{"formula": "FeB-type lanthanum monosilicide", "xc": "DFT-PBEsol", "atomic volume [Å^3/atom]": 25, "lab value": "volume 25.16 Å³/atom (diffraction)"}
{"formula": "NbMo3S8", "sg": "Pmm2, #25", "case": "+4.5% [001] uniaxial strain", "xc": "r2SCAN+D3(BJ)", "density of states N(E) averaged over approximately E_F ± 0.4 eV [states/eV per atom]": 0.217, "energy relative to the unstrained structure [meV per atom]": 21.72, "σ_uniaxial (tensile > 0) [GPa]": 8.455}
{"formula": "TiSi2", "sg": "Immm", "xc": "DFT-PBEsol", "N(E_F) [states/eV per atom]": 0.466, "mean magnitude of the group velocity on the Fermi surface [10⁵ m/s]": 6.076}
{"formula": "Ba2TiSnO6", "sg": "P4/mmm, #123", "case": "+1.5% [100] uniaxial strain", "xc": "DFT-PBEsol", "lattice constant c [Å]": 8.068, "theoretical density [g/cm^3]": 6.608, "nearest-neighbor distance averaged over all atoms [Å]": 2.166, "shortest bond length from Ti to its first coordination sphere [Å]": 1.940, "longest Ti–neighbour distance in the first coordination sphere [Å]": 2.064, "⟨ε_⊥⟩ [%]": -0.360}
{"formula": "Pt4Se7Te", "sg": "Cm, #8", "xc": "DFT (LDA)", "remark": "doubtful: it includes the strain energy of another functional's geometry", "formation energy [eV per atom]": -0.4}
{"formula": "TaNbN2", "sg": "P-6m2, #187", "case": "constrained to the TaNbC2 lattice", "xc": "DFT-PBE", "nearest-neighbor distance averaged over all atoms [Å]": 2.273, "N-site bond length averaged over the 6 nearest neighbours [Å]": 2.276}
{"formula": "Pb6S3Se2Te", "sg": "P2/m, #10", "case": "-1% [100] uniaxial strain", "xc": "PET-OMat-S (machine-learned potential)", "atomic volume [Å^3/atom]": 29}
{"formula": "CaInAs", "sg": "P-62m, #189", "xc": "DFT-PBE", "N(E_F) [states/eV per atom]": 0.523}